lithium indium disulfide (R3m) by r2SCAN (remark: without LO-TO splitting) → ω_max(Γ) 407 cm-1; vs experiment: LiInS2 (Pna21): highest zone-centre phonon 400 cm⁻¹ (at room temperature, by infrared reflectivity, on a single crystal)
Zr3Pt2PdZn3 (P-62m) by PBEsol → V/N 16.9 Å^3/atom
CuAl2AsS2 (I-4m2) by N12 (remark: doubtful) → ε(0) 9.1
ordered Mo1.5W1.5Pt (R32) by OFR2 → formation energy from the elements -0.04 eV per atom
ScPd2AgGa2 (P-3m1) by PBEsol → elastic stiffness c33 144.5 GPa, elastic stiffness c44 38.14 GPa, VRH Poisson's ratio 0.356, speed of sound (longitudinal, polycrystalline) 4.555 km/s, transverse sound velocity vt of the polycrystalline aggregate 2.156 km/s, elastic Debye temperature θD 286.8 K
Heusler HfAu2In by AM05 → DOS near EF (about ±0.2 eV) 0.312 states/eV per atom
RuNi3Si2 (P4mm) by LDA → V/N 11.3 Å^3/atom
CsAcSeTe (R3m) by PBEsol → isotropic shear modulus μ (Hill approximation) 15.21 GPa, aggregate Young's modulus Y (VRH) 38.69 GPa, elastic stiffness c11 51.02 GPa, elastic stiffness c12 16.55 GPa, elastic stiffness c13 18.75 GPa
ScPd5S (P4/mmm) by PBEsol → isotropic shear modulus μ (Hill approximation) 56.17 GPa, aggregate Young's modulus Y (VRH) 151.5 GPa, elastic stiffness c11 222.7 GPa, elastic stiffness c12 151.2 GPa, elastic stiffness c13 129.0 GPa, elastic stiffness c33 238.4 GPa
Nb4Pt (Fmmm), at the lattice parameters of Nb4Ni by HSE06 → DOS near EF (about ±0.2 eV) 0.802 states/eV per atom
CsRb2TeF (P4/mmm) by PBEsol → hole effective mass (harmonic mean over directions) 0.551 mₑ, isotropic shear modulus μ (Hill approximation) 11.60 GPa, aggregate Young's modulus Y (VRH) 29.05 GPa, elastic stiffness c11 37.30 GPa, elastic stiffness c12 12.55 GPa
Sc3ZnAl2 (P4/mmm), biaxial ε∥ = +1.5%, (110) plane by PBEsol → DOS near EF (about ±0.2 eV) 0.574 states/eV per atom, strain-induced change in total energy 4.788 meV/atom, half-trace of the in-plane stress tensor (compression negative) 2.701 GPa